Computed values

When LiNbO3 (R3c) is measured, the volume is 10.55 Å³/atom (diffraction). According to PET-OMat-S (machine-learned potential), rhombohedral lithium niobate (R3c, No. 161) has a volume of 11.1 Å³/atom.

In the lab, unstrained Ta3Au (Pm-3n) shows a volume of 17.78 Å³/atom (diffraction). At the EAM (force field) level, A15 Ta3Au (Pm-3n) (-1% biaxial strain in the (001) plane) shows a volume of 18.7 Å³/atom.

According to TPSS, hexagonal SnV (P6/mmm, No. 191) has a volume of 19.6 Å³/atom.

At the GGA-PBEsol level, tetragonal HgAgAsO4 (I-4, No. 82) shows a volume of 16.8 Å³/atom.

According to HSE06, tetragonal InNbTi (I4mm, No. 107) has a volume of 18.7 Å³/atom.

At the optB88-vdW level, tetragonal InPt2Mg (I4/mmm, No. 139) shows a volume of 17.0 Å³/atom.

According to MN15, rhombohedral HfGa2MgO6 (R3, No. 146) has a volume of 10.4 Å³/atom.

When AgCd (Pm-3m) is measured, the volume is 18.46 Å³/atom (diffraction). At the r2SCAN+SOC level, tetragonal AgCd (I4_1/amd, No. 141) shows a volume of 18.7 Å³/atom.

According to PBEsol+D3(BJ)-ATM, CdZn3S3Se (Pmm2) has a volume of 20.7 Å³/atom.

According to GGA-PBEsol, orthorhombic Cu3La4Ge (Pmm2, No. 25) (+2.4% biaxial strain in the (001) plane) has a volume of 24.3 Å³/atom.

When CaO (Fm-3m) is measured, the volume is 13.91 Å³/atom (diffraction). According to AFQMC, zinc-blende calcium oxide has a volume of 17.9 Å³/atom.

When AlN (P63mc) is measured, the volume is 10.43 Å³/atom (diffraction). At the LDA level, AlN (Fm-3m) shows a volume of 8.1 Å³/atom.

According to r2SCAN+SOC, AgInSnS4 (I-4) has a volume of 25.5 Å³/atom.

At the LDA level, orthorhombic Ga5InNPAs4 (Pmm2, No. 25) shows a volume of 20.4 Å³/atom.

According to rVV10, trigonal Zr3S4Te2 (P-3m1, No. 164) (at 6 GPa) has a volume of 22.8 Å³/atom.

According to MACE-MPA-0 (machine-learned potential), KTlI2 (R3m) has a volume of 46.5 Å³/atom.